MgZn2In2O6 (space group R3m)
functional: DFT (PBEsol)
lattice constant a: 3.420 Å
lattice constant c: 41.64 Å

VWN2 (space group Pmm2)
functional: DFT (PBEsol)
lattice constant a: 2.741 Å
lattice constant b: 2.798 Å
lattice constant c: 4.819 Å

Na$_{2}$Se, slab cut parallel to the (110) plane, with a thickness of about 10 Å
functional: DFT (PBE)
lattice constant a: 4.835 Å
lattice constant b: 6.837 Å
mean distance to the nearest neighbour: 2.894 Å
height between the outermost atoms: 7.103 Å

Ni3Zn2O8 (space group P63mc), N substituting for O (next to 3 Ni), 1 in 16
functional: r2SCAN meta-GGA
lattice constant a: 5.699 Å
lattice constant c: 9.015 Å
mean distance from the doped site to its 3 nearest neighbours: 1.834 Å
change in volume per atom: 0.221 %

orthorhombic MoSi$_{2}$ (space group #69), Mn-on-Mo substitution (MnMo), 1-in-9 doping, with +0.75% equibiaxial strain parallel to (110)
functional: DFT (PBE)
lattice constant a: 4.510 Å
lattice constant b: 4.582 Å
lattice constant c: 7.928 Å
mean distance from the doped site to its 10 nearest neighbours: 2.602 Å
change in volume per atom: -0.568 %

HfTaS3Se (space group P3m1)
functional: PBE+D3(BJ)
lattice constant a: 3.495 Å
lattice constant c: 11.70 Å

TlSe-type InTlTe$_{2}$
functional: DFT (PBEsol)
lattice constant a: 7.999 Å
lattice constant c: 7.325 Å
density: 8.140 g/cm³
lab value: a = 8.494 Å

tetragonal MgRh$_{2}$O$_{4}$ (space group #141), Ir-on-Rh substitution (IrRh), 1 of 8 replaced
functional: r2SCAN meta-GGA
lattice constant a: 6.058 Å
lattice constant c: 8.570 Å
mean distance from the doped site to its 6 nearest neighbours: 2.077 Å
change in volume per atom: 0.573 %

trigonal Cd$_{2}$HgSeTe$_{2}$ (space group #156)
functional: r2SCAN meta-GGA
lattice constant a: 4.562 Å
lattice constant c: 11.10 Å
density: 6.306 g/cm³
mean distance to the nearest neighbour: 2.750 Å
shortest distance between two atoms: 2.651 Å

HfZr2TiO8 (space group I-4), Sb substituting for Ti, 1 in 4
functional: r2SCAN meta-GGA
lattice constant a: 5.050 Å
lattice constant c: 10.46 Å
mean distance from the doped site to its 4 nearest neighbours: 2.015 Å
change in volume per atom: 1.122 %

tetragonal BNbO$_{4}$ (space group #141)
functional: DFT-LDA
lattice constant a: 6.166 Å
lattice constant c: 5.435 Å
density: 5.390 g/cm³
mean distance to the nearest neighbour: 1.550 Å
shortest distance between two atoms: 1.456 Å
lab value: a = 6.214, c = 5.476 Å (diffraction), density = 5.27 g/cm³ (zircon type, X-ray density)

PtTe2, sheet
functional: DFT (PBE)
lattice constant a: 4.014 Å
height between the outermost atoms: 2.777 Å

tetragonal Ta$_{2}$Si (space group #140)
functional: r2SCAN meta-GGA
lattice constant a: 6.168 Å
lattice constant c: 5.050 Å
lab value: a = 6.157 Å (tetragonal)

rhombohedral Mg$_{2}$PCl (space group #160), biaxially strained by +1.2% in the ordered crystal's own (0001) plane
functional: DFT (PBE)
lattice constant a: 4.302 Å
lattice constant c: 19.68 Å

hexagonal LiRh (space group #187)
functional: DFT (PBEsol)
lattice constant a: 2.636 Å
lattice constant c: 4.355 Å
density: 6.963 g/cm³
mean distance to the nearest neighbour: 2.636 Å
shortest distance between two atoms: 2.636 Å
lab value: a = 2.649, c = 4.357 Å (WC type)

PtPdSi2 (space group P21/m)
functional: DFT (PBE)
lattice constant a: 5.619 Å
lattice constant b: 3.574 Å
lattice constant c: 6.064 Å
density: 9.754 g/cm³
mean distance to the nearest neighbour: 2.447 Å
β of the conventional cell: 90.16 °

monoclinic ordered Ta$_{0.6}$Nb$_{0.4}$ (space group #12), Mo-on-Ta substitution (MoTa) (site 2 of 2), 1 of 15 replaced
functional: DFT-LDA
lattice constant a: 10.24 Å
lattice constant b: 3.245 Å
lattice constant c: 7.235 Å
mean distance from the doped site to its 8 nearest neighbours: 2.775 Å
change in volume per atom: -0.598 %

AuCuSn2 (space group Pnnm)
functional: DFT (PBE)
lattice constant a: 5.344 Å
lattice constant b: 7.390 Å
lattice constant c: 4.385 Å
density: 9.549 g/cm³
mean distance to the nearest neighbour: 2.723 Å
shortest distance between two atoms: 2.672 Å

scheelite-type PbWO4 (space group I41/a)
functional: DFT (PBEsol)
lattice constant a: 5.464 Å
lattice constant c: 11.91 Å
density: 8.499 g/cm³
mean distance to the nearest neighbour: 1.932 Å
shortest distance between two atoms: 1.800 Å
lab value: a = 5.462, c = 12.048 Å (PbWO4-I, scheelite type), density = 8.23 g/cm³ (tetragonal)

orthorhombic RbNa$_{2}$BO$_{3}$ (space group #59), Ge-on-B substitution (GeB), 1 of 4 replaced
functional: r2SCAN meta-GGA
lattice constant a: 5.737 Å
lattice constant b: 6.235 Å
lattice constant c: 5.637 Å
mean distance from the doped site to its 3 nearest neighbours: 1.767 Å
change in volume per atom: 6.048 %

trigonal Mg$_{2}$ZnSTe$_{2}$ (space group #156)
functional: r2SCAN meta-GGA
lattice constant a: 4.296 Å
lattice constant c: 10.69 Å

monoclinic InGa$_{3}$Al$_{2}$N$_{6}$ (space group #8), Mn-on-Al substitution (MnAl) (site 1 of 2), with 16.7% manganese
functional: r2SCAN meta-GGA
lattice constant a: 11.91 Å
lattice constant b: 3.230 Å
lattice constant c: 7.599 Å
mean distance from the doped site to its 4 nearest neighbours: 1.998 Å
change in volume per atom: 0.716 %

monoclinic PtNiGeSi (space group #11)
functional: r2SCAN meta-GGA
lattice constant a: 5.317 Å
lattice constant b: 3.551 Å
lattice constant c: 6.043 Å
density: 10.32 g/cm³
mean distance to the nearest neighbour: 2.367 Å
β of the conventional cell: 90.07 °

trigonal PbZrBr$_{6}$ (space group #149)
functional: r²SCAN+D3(BJ)
lattice constant a: 7.169 Å
lattice constant c: 6.301 Å
density: 4.606 g/cm³
mean distance to the nearest neighbour: 2.686 Å
mean spacing of the layers: 6.301 Å